When monoclinic ordered K0.25Na0.25Li0.5BeSb0.5P0.5 [Cm] is calculated with PET-OMAD-S (machine-learned potential), the atomic volume is 18.3 A^3/atom.
We ran PET-OMAD-S (machine-learned potential) on tetragonal Pt3Pd [I4/mmm] and found that its atomic volume is 14.8 A^3/atom.
We ran DFT-PBEsol on In2CO [I-42d] and found that its atomic volume is 16.2 A^3/atom.
We ran DFT-PBEsol on triclinic Ga7N3Sb3As [P1] and found that its atomic volume is 18.7 A^3/atom.
When triclinic Cd2SnPbPSb3 [P1] is calculated with DFT-PBEsol, the atomic volume is 32.4 A^3/atom.
We ran DFT-r2SCAN on rhombohedral HgPbF6 [R-3] and found that its atomic volume is 16.0 A^3/atom.
We ran DFT (LDA) on trigonal ordered Ti0.25Zr0.75S0.25Se1.75 [P3m1] (-0.5% biaxial strain in the (0001) plane) and found that its atomic volume is 22.2 A^3/atom.
We ran HSEsol+SOC on tetragonal ordered Ba0.25Sr0.75NiSi [I4mm] (at 1 GPa) and found that its atomic volume is 22.8 A^3/atom.
When SnGe2SeTe2 [Cm] is calculated with DFT-PBEsol, the atomic volume is 26.3 A^3/atom.
When tetragonal BaCuSnGe2 [I4mm] is calculated with DFT-PBEsol, the atomic volume is 22.4 A^3/atom.
When orthorhombic In3P2As [Pmn21] is calculated with DFT-r2SCAN, the atomic volume is 26.6 A^3/atom.
Measurements on HfO2 (P21/c) find a volume of 11.53 Å³/atom (diffraction). We ran DFT-PBEsol on cubic HfO2 [Pa-3] and found that its atomic volume is 11.4 A^3/atom.
When rhombohedral Ga2NP [R3m] is calculated with SevenNet-0 (machine-learned potential), the atomic volume is 16.5 A^3/atom.
When Ba2Ag5BiS6 [C2/m] is calculated with PET-MAD-S 1.6+D3(BJ) (machine-learned potential), the atomic volume is 23.2 A^3/atom.
We ran MACE-MPA-0 (machine-learned potential) on trigonal RbMoSeO6 [P312] and found that its atomic volume is 17.0 A^3/atom.
We ran SOGGA on LaAu2Zn3 [P6/mmm] and found that its atomic volume is 18.4 A^3/atom.